We ran GGA-PBEsol on Zr₃VAu₂ [Cm] and found that its atomic volume is 18.9 Å^3/atom. We ran r²SCAN on Ba₂CdS₃ [Pnma] and found that its lattice parameter a is 8.985 Å, its lattice constant b is 4.367 Å, its cell parameter along the c axis is 17.38 Å, its theoretical density is 4.707 g/cm^3, its average nearest-neighbor distance ⟨dNN⟩ is 2.757 Å and its minimum distance from Cd to its nearest neighbors is 2.532 Å. When it is measured, a = 8.915, b = 4.336, c = 17.244 Å (on the paper's own axes). We ran r²SCAN on BaRh3Sn2 [P6/mmm] (-3% biaxial strain in the (11-20) plane, other dimensions held) and found that its average nearest-neighbor distance ⟨dNN⟩ is 2.716 Å, its minimum distance from Ba to its nearest neighbors is 3.398 Å and its maximum first-shell Ba–neighbour separation r_max is 3.845 Å. We ran HSE on NbPd₂ [Immm] (under uniaxial strain of +1% in the [100] direction) and found that its calculated VBM–CBM gap is 0.00 eV. We ran GGA-PBEsol on Pb₃Cd₂S₃Te₂ [R3m] (under uniaxial strain of -1.5% in the [11̄00] direction) and found that its hole effective mass (harmonic mean over directions) is 0.420 mₑ, its elastic strain energy is 0.992 meV atom⁻¹ and its uniaxial tensile stress (negative in compression) is -0.775 GPa. We ran GGA-PBEsol on CaCuTe₂ [P4/mmm] (remark: without LO-TO splitting) and found that its top zone-centre optical mode is 248 1/cm. When Zr₂PtS₂Se₄ [P3m1] is calculated with PET-OMat-S (machine-learned potential) (remark: doubtful: it includes the strain energy of another functional's geometry), the enthalpy of formation is -1.09 eV per atom. When SiGe₁₀C₃ [Imm2] is calculated with r²SCAN, the atomic volume is 17.9 Å^3/atom. We ran HSE on IrNiCu₂ [C2/m] ((100) biaxial strain, ε = -1%) and found that its atomic volume is 12.0 Å^3/atom. When Fe7Ni [Pmmm] is calculated with GGA-PBEsol, the DOS near EF (about ±0.2 eV) is 1.187 states/eV per atom, the degree of spin polarisation around EF is -9.61 %, the polycrystalline shear modulus in the Voigt-Reuss-Hill approximation is 83.26 GPa, the E_VRH is 217.1 GPa, the maximum local spin moment is 2.585 μ_B and the νH is 0.304. When TiZrCN [R3m] (under uniaxial strain of -1.6% in the [11̄00] direction) is calculated with r²SCAN, the DOS near EF (about ±0.2 eV) is 0.292 states/eV per atom, the average Fermi velocity is 6.802 10⁵ m/s, the elastic strain energy is 4.051 meV atom⁻¹ and the uniaxial tensile stress (negative in compression) is -7.188 GPa. We ran HSE on NbW₃Se₅Te₃ [P3m1] and found that its DOS near EF (about ±0.4 eV) is 0.199 states/eV per atom. We ran HSE on Ba₆Au₃Sb₂As [C2/c] and found that its energy relative to the Immm ordering is -0.058 meV atom⁻¹. We ran r²SCAN on CsGeTaS₅ [P1̄] (P = 3 GPa) and found that its atomic volume is 24.0 Å^3/atom. When PdCuAuIn [Pmmm] (P = 3 GPa) is calculated with GGA-PBEsol, the atomic volume is 15.4 Å^3/atom. We ran LAK on CrFe2AuN [P4/mmm] and found that its DOS near EF (about ±0.2 eV) is 0.688 states/eV per atom, its degree of spin polarisation around EF is -54.19 % and its maximum local spin moment is 3.327 μ_B. We ran r²SCAN on W₆CoPtNi₄ [Amm2] (constrained to the Fe₆CoPtNi₄ lattice) and found that its calculated VBM–CBM gap is 0.00 eV. We ran PET-MAD-S 1.6 (machine-learned potential) on ordered In₀.₅Ga₀.₅Te [I4cm] and found that its energy difference ΔE with respect to the I222 phase is -55.80 meV atom⁻¹. We ran r2SCAN+D3(BJ) on YSiTe₃ [P3̄1m] and found that its enthalpy of formation is -0.91 eV per atom. When Ag₂InGaO₄ [P3̄m1] is calculated with GGA-PBEsol, the enthalpy of formation is -1.17 eV per atom. We ran MS-PBEl on ScAgO₂ [P3m1] and found that its calculated smallest direct gap is 2.063 eV. When CaC₂ [P1̄] (initialized in form 2 of P1̄) is calculated with PET-MAD-S 1.6 (machine-learned potential) (remark: doubtful), the energy difference ΔE with respect to the I4/mmm phase is -15.59 meV atom⁻¹. We ran r²SCAN on ordered Ge₀.₁₂₅Si₀.₈₇₅ [R3̄m] ((0001) in-plane biaxial strain of +2.4%, no out-of-plane cell relaxation) and found that its average nearest-neighbor distance ⟨dNN⟩ is 2.486 Å, its minimum distance from Si to its nearest neighbors is 2.472 Å and its maximum first-shell Si–neighbour separation r_max is 2.583 Å. We ran r2SCAN+D4 on Ag₇Zn₃ [C2/m] and found that its DOS near EF (about ±0.2 eV) is 0.233 states/eV per atom. We ran r2SCAN+D3(BJ) on NOClF₄ [I4cm] (P = 1 GPa) and found that its atomic volume is 13.1 Å^3/atom. When MnFePtNi₅ [Amm2] (uniaxially strained by +3% along [100], zero transverse strain) is calculated with HSE, the DOS near EF (about ±0.2 eV) is 0.150 states/eV per atom, the degree of spin polarisation around EF is 22.88 % and the maximum local spin moment is 3.971 μ_B. When In₄Al₂P₃As₃ [P3m1] (constrained to the In₄Ga₂P₃As₃ lattice) is calculated with PET-OMAD-S (machine-learned potential), the bulk modulus K is 63 GPa. When Cu8SnGe [P422] (+1% uniaxial strain along [110]) is calculated with r2SCAN+SOC, the atomic volume is 14.1 Å^3/atom. When BaSr4Ca4 [I4/mmm] is calculated with HSE, the calculated VBM–CBM gap is 0.00 eV. We ran r²SCAN on ScPb₂TaO₆ [P4/mmm] (P = 16 GPa) and found that its ΔV/V is -7.424 %. We ran PET-OMAD-S (machine-learned potential) on TlTeS [P21/c] (remark: without LO-TO splitting) and found that its top zone-centre optical mode is 255 1/cm. We ran r²SCAN on AlInB₈P₆Sb₄ [Pm] (under uniaxial strain of +1% in the [010] direction) and found that its atomic volume is 16.5 Å^3/atom.